{"compound": "CdFeBr4", "system": "nanosheet", "method": "PBEsol", "vacuum work function [eV]": 5.19}
{"compound": "SiO2", "space_group": "C2", "method": "HSE06@PBE", "calculated lowest direct band-gap energy E_dir [eV]": 7.484, "observed": "SiO2 (P42/mnm): optical gap = 8.75 eV (single crystal, 290 K, optical absorption threshold)"}
{"compound": "Ta2NbCN2", "space_group": "Pm", "method": "MACE-MPA-0 (machine-learned potential)", "G_VRH [GPa]": 83.10, "E_Hill [GPa]": 226.2}
{"compound": "BaPb2C2O6F2", "space_group": "R-3m", "method": "HSE06@PBE", "calculated lowest direct band-gap energy E_dir [eV]": 5.335}
{"compound": "Li2TaNbO6", "space_group": "R3", "system": "at 3 GPa", "method": "HSE06@PBE", "calculated lowest direct band-gap energy E_dir [eV]": 5.578}
{"compound": "Hf2ZrS2Se4", "system": "nanosheet, +2.25% uniaxial strain in its plane, at right angles to a shortest lattice vector, other dimensions held", "method": "CHGNet 0.3.0 (machine-learned potential)", "lowest optical-branch frequency at the BZ center (negative for an imaginary mode) [cm⁻¹]": 49.16}
{"compound": "Ti2TaNbN4", "space_group": "R3m", "system": "-1.6% biaxial strain in the (0001) plane", "method": "LDA", "density of states within about 0.2 eV of the Fermi energy [states/eV per atom]": 0.427}
{"compound": "KTlSnF6", "space_group": "P3m1", "method": "AM05", "remark": "doubtful", "m_h* (harmonic average over directions) [m₀]": 2.931}